Calculated properties

Nb6CP2 (space group C2/m), Ta replacing Nb (14-fold site), substituted fraction x = 1/18
functional: r2SCAN
substitution energy: 0.08 eV

famatinite Cu3SbS4 (space group I-42m), Ga substituting for Cu (site 2 of 2), 1 in 12
functional: PET-OMat-S (machine-learned potential)
substitution energy: -0.35 eV

Mg2AgGaSe4(100) surface (space group I-42m), 6.0 Å thick layer
functional: r2SCAN
calculated smallest direct gap: 1.858 eV

CsRbCa2Bi2 (space group P4mm), neutral vacancy on the Bi sublattice (site 1 of 2), 24-site supercell
functional: MS0
remark: doubtful: the moment doesn't fit the electron count, so bands are partly filled on this k-mesh
net spin moment of the cell: 0.828 μB
largest spin moment on one atom: 0.012 μB

BaInP (space group P4/nmm)
functional: r2SCAN
density of states within about 0.4 eV of the Fermi level: 0.240 states/eV per atom

SnPtGe (space group F-43m), Bi replacing Ge, substituted fraction x = 1/8
functional: SCAN+rVV10
density of states within about 0.4 eV of the Fermi level: 0.412 states/eV per atom

CuAlBr4 (space group C2)
functional: evGW0@r2SCAN
calculated band gap: 4.68 eV
lab value: CuAlBr4 (P-42c): optical gap 4.39 eV (powder, diffuse reflectance onset)

MnRhAsO (space group P4/nmm), neutral vacancy on the Rh sublattice, supercell size: 32 atoms, reference: pure elements
functional: r2SCAN
formation energy: 2.30 eV